Computed values

DFT-r2SCAN gives H4MnO2Cl2 (space group C2/m, #12) (remark: not the ground state) a largest spin moment on one atom of 4.554 μB.
DFT-PBEsol predicts that cadmium titanium oxide (space group I4/mcm, #140) has a volume of 11.0 Å³ per atom. Experimentally, CdTiO3 (Pna21) has a volume of 11.03 Å³/atom (diffraction).
DFT-r2SCAN gives CuAu5Ga2Bi2 (space group P3m1, #156) a density of states within about 0.2 eV of the Fermi level of 0.341 states/eV per atom.
rVV10 predicts that InB2P3 (space group P63/m, #176) has a bulk modulus of 58 GPa.
rSCAN predicts that vanadium ditelluride (space group P63mc, #186) has a density of states within about 0.2 eV of the Fermi level of 0.695 states/eV per atom, a spin polarisation near the Fermi level of 75.48 % and a largest spin moment on one atom of 1.598 μB.
DFT-r2SCAN gives CoRuP2 (space group P21/m, #11) (+1% [010] uniaxial strain) a longest distance from Co to its first shell of neighbours of 2.916 Å and a mean transverse strain of -0.268 %.
rMS-RPBEl predicts that WCo2Zn (space group P4/mmm) (-2.4% biaxial strain in the (001) plane) has a density of states within about 0.2 eV of the Fermi level of 0.612 states/eV per atom, a mean Fermi velocity of 4.560 10⁵ m/s and a mean in-plane stress, positive in tension of -7.144 GPa.
TPSS predicts that L12 VRh3 has a volume of 13.5 Å³ per atom. Measurements on it find a volume of 13.55 Å³/atom (diffraction).
DFT-PBEsol predicts that vanadium tetraphosphide (space group C2/c, #15) (+1.5% biaxial strain parallel to (100)) has a volume of 15.7 Å³ per atom.
OFR2 predicts that PdTa2Te5Se (space group Cm) has a density of states within about 0.2 eV of the Fermi level of 0.226 states/eV per atom.
MS-PBEl predicts that Sn3Zn2Te5 (space group R-3m, #166) (at 4 GPa) has a density of states within about 0.2 eV of the Fermi level of 0.207 states/eV per atom.
MS-B86bl gives Zn2CrAl3O8 (space group R-3m, #166) a largest spin moment on one atom of 2.871 μB.
DFT-PBEsol gives ScHfLuTi5 (space group Amm2, #38) a volume of 19.2 Å³ per atom.
DFT-HSE06 gives C3H6CrN2O6 (space group P21/m) (at 0.5 GPa) a calculated band gap of 2.83 eV.
DFT-r2SCAN gives Y2TaMoCSi2 (space group Cm, #8) a volume of 18.1 Å³ per atom.
DFT-PBEsol predicts that MgSc2N (space group P63/mmc, #194) has a density of states within about 0.2 eV of the Fermi level of 0.979 states/eV per atom.
DFT-HSE06 predicts that BiTl2FeO6 (space group R3, #146) (remark: not the ground state) has an elastic constant C44 of 43.88 GPa, a largest spin moment on one atom of 4.167 μB, a Poisson's ratio (Hill average) of 0.364, a longitudinal speed of sound in a polycrystal of 4.719 km/s, a transverse speed of sound in a polycrystal of 2.179 km/s and an elastic Debye temperature of 306.1 K.
evGW0@PBEsol predicts that AlBiTe (space group Pnma, #62) has an onset of strong absorption (10 per μm) of 2.188 eV, a reflectance at 589 nm of 37.73 %, a refractive index at 589 nm of 4.154, an extinction coefficient at 589 nm of 0.344, a refractive index at 193 nm of 1.197 and an extinction coefficient at 193 nm of 2.205.
MACE-MPA-0 (machine-learned potential) predicts that Na2Nb2Se3Te (space group P3m1, #156) has a bulk modulus of 66 GPa.
PBE0 predicts that CH2ClI (space group Pna21, #33) has a calculated band gap of 5.38 eV.
DFT-PBEsol predicts that Hf3Mn2Ag (space group P4/mmm) has a density of states within about 0.2 eV of the Fermi level of 0.808 states/eV per atom.
rev-vdW-DF2 predicts that molybdenum(IV) sulfide (space group R-3m, #166) has a volume of 17.5 Å³ per atom. Experimentally, MoS2 (R3m) has a volume of 17.68 Å³/atom (diffraction).
DFT-PBEsol gives Au3Ga2 (space group P-3m1, #164) a formation energy of -0.16 eV per atom.
DFT-r2SCAN gives Cs2Cd2PBi (space group P4mm, #99) a density of 5.887 g/cm³, a mean distance to the nearest neighbour of 3.145 Å, a lattice constant a of 4.806 Å, a lattice constant c of 8.922 Å and a mean distance from the P site to its 4 nearest neighbours of 2.811 Å.